Formula & Symmetry & System & Method & Remark & Result & measured \\
\hline
nickeline (nickel arsenide) & P6₃/mmc, hexagonal & (112̄0) face, 7.2 Å thin film & PET-OMat-S (machine-learned potential) & - & surface energy 0.97 J/m^2 & - \\
Bi₂OS₂ & - & 2D slab & GGA-PBEsol & - & ionization potential (IP) 5.32 eV & - \\
monoclinic zirconia (001) & P2₁/c, monoclinic & 5.2 Å thin film & GGA-PBE & - & ionization potential (IP) 6.90 eV & - \\
ZrTa₂C₃ (101̄0) & P3̄m1, trigonal & 11.0 Å thin film & r2SCAN+SOC & - & density of electronic states g(E) within roughly 0.2 eV on either side of the Fermi level 0.261 states/eV per atom & - \\
In3PAs2 & P3m1 & (11-20) surface, 6.5 Å film & GGA-PBE & - & calculated E_gap 0.59 eV & bulk In3PAs2 (alloy, F-43m): band gap 0.7 eV (0 K, transmission edge and photoluminescence) \\
ilmenite-type LiTaO3 & R-3 & (0001) surface, 9.7 Å film & GGA-PBE & - & ionization potential (IP) 6.75 eV & - \\
ordered MoSe₀.₅Te₁.₅ & P2₁/m, monoclinic & neutral vacancy on the Se sublattice, simulation box of 24 atoms & rev-vdW-DF2 & - & density of electronic states g(E) within roughly 0.4 eV on either side of the Fermi level 0.443 states/eV per atom & - \\
W₂Mo₂S₅Se₃ & P3m1, trigonal & neutral vacancy on the W sublattice (site 1 of 2), simulation box of 36 atoms & GGA-PBE & doubtful & total spin magnetic moment of the cell 0.000 Bohr magnetons & - \\
cobalt disilicide (CoSi₂) & I4/mmm, tetragonal & Si-site Ga, 1-in-16 doping, with +1% equibiaxial strain parallel to (001) & GGA-PBEsol & - & density of electronic states g(E) within roughly 0.4 eV on either side of the Fermi level 0.397 states/eV per atom & - \\
ordered Ta₀.₇₅Nb₀.₂₅C & I4/mmm, tetragonal & - & GGA-PBEsol & - & density of electronic states g(E) within roughly 0.4 eV on either side of the Fermi level 0.321 states/eV per atom & - \\
Hf₂Ti₂NbC₃N₂ & Imm2, orthorhombic & - & SevenNet-0 (machine-learned potential) & - & bulk modulus B 276 GPa & - \\
4H-SrMnO3 & P63/mmc & - & GGA-PBE & not the ground state & lattice constant a 5.505 Å; lattice constant c 9.187 Å; D_calc 5.250 g/cm3; ⟨d_NN⟩ 2.076 Å; average distance from Sr to its 12 nearest neighbors 2.794 Å & a = 5.451, c = 9.085 Å (4-layer polytype, powder X-ray diffraction) \\
Be₂GeSiAs₄ & I4̄, tetragonal & neutral vacancy on the Si sublattice, 40-atom host supercell, chemical potentials taken from the elemental phases & MACE-MPA-0 (machine-learned potential) & - & formation energy 2.70 eV & - \\
alpha-Sr₂CrO₄ (001) & I4/mmm, tetragonal & 6.3 Å thin film & GGA-PBEsol & - & surface energy 0.66 J/m^2 & - \\
ordered Zn₀.₂₅Cd₀.₇₅S & Cm, monoclinic & - & r²SCAN & - & lattice constant a 15.06 Å; lattice constant b 4.059 Å; lattice constant c 7.066 Å & - \\
Ga2AlAs3 & Imm2 & (100) surface, 8.1 Å film & GGA-PBE & - & E_vac − E_CBM 3.99 eV & - \\
Ni2InSb & Pmn21 & (100) surface, 7.7 Å film & GGA-PBE & - & work function φ 4.45 eV & - \\
ordered Si₀.₅Ge₂.₅N₄ & Pm, monoclinic & neutral vacancy on the Ge sublattice (site 4 of 5), 28-atom host supercell, chemical potentials taken from the elemental phases & GGA-PBE & doubtful: it includes the strain energy of another functional's geometry & formation energy 8.68 eV & - \\
CuFeI4 & P2/m & sheet, 1 layer & rev-vdW-DF2 & - & density of electronic states g(E) within roughly 0.2 eV on either side of the Fermi level 1.028 states/eV per atom; spin polarization near E_F -43.70 %; largest local magnetic moment (spin contribution) 3.410 Bohr magnetons & - \\
RuNiGeSi & P21 & (001) surface, 14.3 Å film & SevenNet-l3i5 (machine-learned potential) & - & surface energy 1.20 J/m^2 & - \\
Cd₂PCl & P3m1, trigonal & - & PBE+D3(BJ) & - & lattice constant a 4.315 Å; lattice constant c 6.866 Å; D_calc 4.367 g/cm3; ⟨d_NN⟩ 2.546 Å; mean layer spacing 6.866 Å & - \\
titanium monosilicide (TiSi) & - & (100) surface slab, with a thickness of about 11 Å & GGA-PBEsol & doubtful & density of electronic states g(E) within roughly 0.2 eV on either side of the Fermi level 0.638 states/eV per atom & - \\
Si6Ge5C & C2 & - & GGA-PBEsol & - & ΔH_mix relative to SiGe (Imm2) and SiC (Imm2) 50.05 meV/atom & - \\
ordered Mg₀.₅Zn₀.₅Se & - & (112̄0) surface slab, with a thickness of about 8 Å & GGA-PBEsol & - & ionization potential (IP) 6.05 eV & - \\